DFT results

Q: What does SG4 give for tetragonal ZnHg₂Cd₂Se₅ (I-4m2, #119)?
A: The formation energy is -0.40 eV/atom.

Task: estimate the HSEsol result for orthorhombic Co₂LaGeN (Cmcm, #63).
Answer: magnetic moment 0.77 μB/atom

Q: What does HISS give for the (001) surface of scheelite YLiF₄ (13.3 Å film)?
A: The theoretical smallest direct gap is 10.12 eV.
In the lab, bulk YLiF4 (I41/a) shows a band gap of 10.48 eV.

Task: estimate the DFT-PBEsol result for neutral interstitial Mg in monoclinic Al₄MgO₇ (C2/c, #15) (48-atom cell).
Answer: theoretical widest gap near the Fermi level 3.139 eV and theoretical gap between filled and empty levels 1.217 eV

Q: What does SevenNet-l3i5 (machine-learned potential) give for a substitutional F impurity at the O site in monoclinic BaRb₂O₂ (C2/m, #12) (1 in 14)?
A: The substitution energy is -2.83 eV.

Q: What does vdW-DF2 give for the (100) surface of tetragonal InSrN (P4/nmm, #129) (9.6 Å film) (remark: doubtful)?
A: The density of states within about 0.2 eV of the Fermi level is 0.264 states/eV per atom.

Q: What does SOGGA give for orthorhombic PbBa₂F₆ (Immm, #71)?
A: The volume is 18.4 Å³/atom.

Q: What does PET-MAD-S 1.6+D3(BJ) (machine-learned potential) give for Sn2PtS5Se (Cm)?
A: The bulk modulus is 43 GPa.

Task: estimate the rMS-RPBEl result for a substitutional Ag impurity at the Mg site in cubic InMgSrBa (F-43m, #216) (1 in 8).
Answer: density of states within about 0.4 eV of the Fermi level 0.785 states/eV per atom

Task: estimate the HISS result for a (110) film of YPtPdIn (about 12 Å thick, with Cd for the outermost In).
Answer: density of states within about 0.2 eV of the Fermi level 0.414 states/eV per atom

Q: What does DFT-PBEsol give for hexagonal La₂O₃ (P-3m1, #164)?
A: The volume is 16.0 Å³/atom.
In the lab, La2O3 (Ia-3) shows a volume of 18.62 Å³/atom (diffraction).

Q: What does DFT-HSE06 give for a substitutional P impurity at the Se site (site 2 of 6) in monoclinic Zn₂CdMg₃Se₆ (Cm, #8) (1 in 18) (remark: doubtful)?
A: The theoretical widest gap near the Fermi level is 1.699 eV and the theoretical gap between filled and empty levels is 0.562 eV.

Task: estimate the HSE06+D3 result for a freestanding sheet of monoclinic PdP₂S₆ (C2, #5) (2 layers) (remark: doubtful).
Answer: electron effective mass 0.77 m_e

Q: What does DFT-r2SCAN give for a substitutional C impurity at the B site in tetragonal Rh₅TiSc₂B₂ (P4/mbm, #127) (1 in 8)?
A: The density of states within about 0.4 eV of the Fermi level is 0.303 states/eV per atom.

Task: estimate the MS-B86bl result for a freestanding sheet of triclinic PdTi₂S₆ (P-1, #2) (3 layers).
Answer: theoretical smallest direct gap 0.638 eV

Task: estimate the rMS-RPBEl result for Lu2Au2In (P4/mbm) (remark: doubtful).
Answer: density of states within about 0.2 eV of the Fermi level 0.540 states/eV per atom

Task: estimate the DFT-r2SCAN result for the (010) surface of orthorhombic Nb₁₁Hf (Cmmm, #65) (20.9 Å film).
Answer: surface energy 2.23 J/m2

Task: estimate the DFT-PBEsol result for a substitutional Au impurity at the Ag site in orthorhombic Cu₇Ag (Fmmm, #69) (1 in 4).
Answer: density of states within about 0.4 eV of the Fermi level 0.298 states/eV per atom

Q: What does MS0 give for tetragonal In₃AuZr₄ (P4/mmm, #123)?
A: The density of states within about 0.4 eV of the Fermi level is 0.628 states/eV per atom.

Task: estimate the HISS result for the (100) surface of tetragonal Al₅NbTi₂ (I4/mmm, #139) (9.8 Å film).
Answer: density of states within about 0.2 eV of the Fermi level 0.371 states/eV per atom

Task: estimate the DFT (LDA) result for a neutral Si-on-Ge antisite (site 5 of 5) in Sn4SiGe5 (Cm) (30-atom cell, from the pure elements).
Answer: formation energy 0.14 eV

Task: estimate the r²SCAN+rVV10 result for the (11-20) surface of rhombohedral MnSc₂MgO₆ (R-3, #148) (5.3 Å film).
Answer: ionization potential 6.17 eV

Task: estimate the rVV10 result for a substitutional Cd impurity at the Al site in monoclinic AlSBr (C2/m, #12) (1 in 12).
Answer: net spin moment of the cell 0.995 μB and largest spin moment on one atom 0.295 μB

Q: What does DFT-HSE06 give for a substitutional Ba impurity at the Rb site in hexagonal AuRbTe (P6₃/mmc, #194) (1 in 8) (remark: doubtful: it includes the strain energy of another functional's geometry)?
A: The substitution energy is -0.76 eV.